MgIn2Te4 (magnesium indium telluride) [P-42m]
functional: DFT-PBEsol
E_f: -0.43 eV per atom

Pt3Ba [R-3m]
functional: DFT-PBEsol
remark: without LO-TO splitting
top zone-centre optical mode: 169 1/cm

A15 IrTi3 [Pm-3n]
functional: MS-PBEl
electronic density of states near the Fermi level (within about 0.2 eV): 1.287 states/eV per atom

ZrNb4 [R-3m]
functional: DFT (r2SCAN)
electronic density of states near the Fermi level (within about 0.2 eV): 1.416 states/eV per atom

WV2TiN4 [P3m1]
functional: hybrid DFT (HSE06)
calculated bandgap energy: 0.00 eV

Ba2ScO3F [P4/nmm]
functional: DFT (r2SCAN)
remark: without LO-TO splitting
top zone-centre optical mode: 596 1/cm

Be2ZnCdS4 [Pm]
functional: vdW-DF-cx
remark: doubtful
harmonic average of the effective mass of holes over crystal directions: 0.851 m0

PdPtZr2Si2 [P-6m2]
functional: DFT (LDA)
calculated bandgap energy: 0.00 eV

Al7Zr [Fm-3m]
functional: DFT (r2SCAN)
a: 8.137 Å
crystal density: 3.454 g/cm3
average nearest-neighbor distance ⟨d_NN⟩: 2.877 Å

AgK5O2Po [P4/mmm]
functional: DFT (LDA)
remark: doubtful
electron band mass: 0.97 m0

Ga2PdY [R-3m]
functional: rSCAN
electronic density of states near the Fermi level (within about 0.2 eV): 0.419 states/eV per atom
average Fermi velocity: 5.912 10⁵ m/s

Al3Ga2N5 [R3m]
functional: DFT-PBEsol
static dielectric constant κ: 9.1

CoNiTe4 [P2/m]
functional: DFT (LDA)
electronic density of states near the Fermi level (within about 0.4 eV): 0.523 states/eV per atom

Cs2HgI [Cmcm]
functional: DFT-PBEsol
lowest Γ-point phonon frequency excluding acoustic modes (imaginary reported as negative): 10.97 1/cm

SnHgAg2S2TeSe [Cm]
functional: DFT (r2SCAN)
mean Se–neighbor distance (4 nearest neighbors): 2.647 Å
mean Te–neighbor distance (4 nearest neighbors): 2.786 Å

PbGeTe4 [I422], +1% biaxial strain in the (001) plane, other dimensions held
functional: DFT-PBEsol
lowest Γ-point phonon frequency excluding acoustic modes (imaginary reported as negative): -92.38 1/cm

Al2BPAs2 [P3m1], P = 12 GPa
functional: hybrid DFT (HSE06)
calculated bandgap energy: 1.01 eV

YPtNi [Imma]
functional: DFT (LDA)
volume per atom: 15.9 Å³ per atom

RuTiCN [Pmm2]
functional: DFT (r2SCAN)
crystal density: 7.405 g/cm3
average nearest-neighbor distance ⟨d_NN⟩: 2.096 Å
a: 2.756 Å
b: 2.894 Å
lattice parameter c: 4.920 Å
⟨d_NN⟩ (Ru site, 6-fold coordination): 2.153 Å

Sn4HfSe9Te [P3m1], using the HfPt4Se9Te cell parameters
functional: r2SCAN+rVV10
remark: without LO-TO splitting
top zone-centre optical mode: 274 1/cm

Pt5IrNb2 [I4/mmm], uniaxially strained by -3% along [100]
functional: HSE12s
remark: without LO-TO splitting
top zone-centre optical mode: 202 1/cm

Ca4RuN4 [P-1]
functional: DFT (r2SCAN)
volume per atom: 15.2 Å³ per atom

Li4NCl [R-3m], ε_biax = +0.5% in the (0001) plane
functional: rev-vdW-DF2
strain energy per atom: 0.208 meV/atom
mean in-plane stress (negative in compression): 0.514 GPa

Ba2TlTaO6 [Fm-3m], +0.8% uniaxial strain along [001]
functional: DFT (r2SCAN)
strain energy per atom: 0.509 meV/atom
σ (uniaxial, tension positive): 1.347 GPa

zincblende aluminum arsenide, ε_biax = +1% in the (111) plane
functional: DFT (r2SCAN)
a: 5.707 Å
crystal density: 3.642 g/cm3
average nearest-neighbor distance ⟨d_NN⟩: 2.460 Å
shortest As–X distance (X in the first shell): 2.460 Å
longest center-to-vertex distance in the As coordination polyhedron: 2.475 Å
(111) out-of-plane strain: -0.475 %
expt.: unstrained AlAs (cubic, F-43m): a = 5.662 Å; unstrained AlAs (zincblende, F-43m): density 3.76 g/cm³

w-boron arsenide
functional: DD-RSH-CAM
calculated bandgap energy: 1.81 eV
expt.: BAs (zincblende, F-43m): band gap 1.83 eV (single crystal, UV-Vis transmission)

BaZrF6 (barium hexafluorozirconate) [Fm-3m]
functional: GW (G₀W₀@r2SCAN)
calculated minimum direct band gap: 10.68 eV

Rh2YCa [Cmmm]
functional: PET-OMAD-S (machine-learned potential)
volume per atom: 19.3 Å³ per atom

SrZnO2 (strontium zinc oxide) [R-3m], P = 12 GPa
functional: DFT-PBEsol
lowest Γ-point phonon frequency excluding acoustic modes (imaginary reported as negative): 107.5 1/cm

Al4AgCu3Mg4 [P2/m]
functional: EAM (force field)
volume per atom: 17.3 Å³ per atom

RhSn2Cu9 [Immm]
functional: DFT-PBEsol
bulk modulus: 145 GPa

ZnHgTe2 [P3m1], -1.5% biaxial strain in the (11-20) plane
functional: M08-SO
calculated minimum direct band gap: 2.202 eV